With r2SCAN meta-GGA, we obtain for Nb2W4Mo3 (space group P-3m1) an average DOS within approximately ±0.4 eV of the Fermi level of 0.444 states/eV per atom. Calculations on Th$_{2}$NBiO (space group #119) with mBEEF (remark: doubtful) yield an electron effective mass m* of 0.27 mₑ. With HISS+SOC, we obtain for a neutral Se vacancy (site 2 of 3) in a sheet of In2Ga2Se3Te (32-atom cell) a calculated largest eigenvalue gap in the neighborhood of the Fermi level of 1.704 eV and a calculated occupied-unoccupied gap of 1.704 eV. Calculations on a neutral vacancy on the Cu sublattice (next to 1 Au, 6 Cu and 4 Ga) in Au$_{3}$Cu$_{7}$Ga$_{4}$ (space group #2) (28-atom host supercell, chemical potentials taken from the elemental phases) with r2SCAN meta-GGA yield a formation enthalpy of 0.18 eV. Calculations on Mo incorporated on the Mg sublattice (site 2 of 2) in clinoenstatite-type MgGeO$_{3}$ (12.5% Mo-doped) with PBEsol+DMFT yield a long-time d-shell moment in the paramagnet (maximum over sites) of 2.823 Bohr magnetons and a largest instantaneous d-electron local moment of 2.960 Bohr magnetons. With PBEsol+D3, we obtain for ordered Mg$_{0.2}$Cd$_{0.8}$Te(11-20) (space group #160) (6.9 Å slab) a calculated energy gap of 1.81 eV. Calculations on Ca$_{2}$YZn$_{3}$ (space group #123) with r2SCAN+SOC (remark: doubtful: it includes the strain energy of another functional's geometry) yield a formation energy per atom of -0.29 eV atom⁻¹. Calculations on Au incorporated on the Sc sublattice in wolframite-type ScTaO$_{4}$ (site fraction 1/4) with r2SCAN meta-GGA yield a substitution energy of 11.34 eV. With r2SCAN+rVV10+SOC, we obtain for Bi substituting for Sn (site 5 of 5) in Sn5Ge3Si4 (space group Pm) (1 in 10) (remark: doubtful: it includes the strain energy of another functional's geometry) a substitution energy of 0.90 eV. With WC, we obtain for wurtz-stannite Cu$_{2}$FeSiS$_{4}$ a highest spin magnetic moment among all atomic sites of 3.061 Bohr magnetons. Experimentally, Cu2FeSiS4 (Pmn21) has an ordered moment of 2.9 μB (for Fe, 2 K, neutron powder diffraction). Calculations on Sn$_{3}$Ge$_{4}$ (space group #12) with r2SCAN meta-GGA yield an average DOS within approximately ±0.4 eV of the Fermi level of 0.049 states/eV per atom. With DFT (PBEsol), we obtain for Cu substituting for Zn (next to 3 S and 1 Te) in Cd2Zn2S3Te (space group Pm) (1 in 8) a substitution energy of 1.44 eV.